ZrSiC2 (R3m) by WC => lowest optical phonon frequency at Γ (imaginary shown as negative) 129.9 1/cm
ScAu2FeO4 (C2/m), +1% equibiaxial strain in (001), other strain components zero by PBE => net magnetic moment μ 0.00 μB per atom
titanium mononitride by GFN1-xTB (tight binding) => average volume per atom 9.2 A^3/atom [experiment: volume 9.51 Å³/atom (diffraction)]
ordered Ga0.75Al0.25As (Pmm2), biaxial ε_∥ = -1%, (100) plane by PET-OMAD-S (machine-learned potential) => strain energy per atom 1.928 meV per atom, direction-averaged in-plane stress σ_ip (positive for tension) -1.375 GPa
ordered In0.5Al0.5N (Cm) by HSE06@PBE => calculated E_gap 2.30 eV [experiment: In0.5Al0.5N (alloy, wurtzite, P63mc): optical gap 2.56 eV (film, sputtered on sapphire, degenerate n-type 10^20-10^21 cm-3, Burstein-Moss shifted)]
IrCo2Cu2Al10 (P4mm), biaxial ε_∥ = +1%, (001) plane by PBEsol => average volume per atom 15.8 A^3/atom
ordered W0.5Mo0.5Te2 (P-6m2), biaxial ε_∥ = -2.25%, (0001) plane by optB88-vdW => orientationally averaged effective hole mass (harmonic average) 0.624 m0
ZrTiPd2Sn2 (P-4m2), under an applied pressure of 6 GPa by GW (G₀W₀@PBE) => calculated direct gap E_g,dir 0.618 eV
wurtzite beryllia (P63mc), biaxial ε_∥ = -0.5%, (0001) plane by PBEsol => calculated direct gap E_g,dir 7.566 eV [experiment: unstrained BeO (P63mc): band gap 10.59 eV (ground-state structure, not zinc-blende)]
InSbSe3 (Cm), under an applied pressure of 0.5 GPa by PBEsol => a-axis lattice constant 12.12 Å, length of lattice vector b 3.971 Å, unit-cell parameter c 6.998 Å, crystallographic density D_x 4.994 g/cm^3, average nearest-neighbor distance 2.575 Å, avg. 1NN shell distance (Se site) 2.629 Å [experiment: InSbSe3 (α, orthorhombic) at ambient pressure: density 6.16 g/cm³]
magnesium bismuthide (Pn-3m) by PET-OMAD-S (machine-learned potential) => compression modulus 37 GPa [experiment: Mg3Bi2 (trigonal CaAl2Si2-type, P-3m1): bulk modulus 37 GPa (300 K, equation of state fit to powder XRD)]
ordered Ge0.5Si0.5O2 (Imm2), under an applied pressure of 7.5 GPa by LDA => calculated direct gap E_g,dir 4.224 eV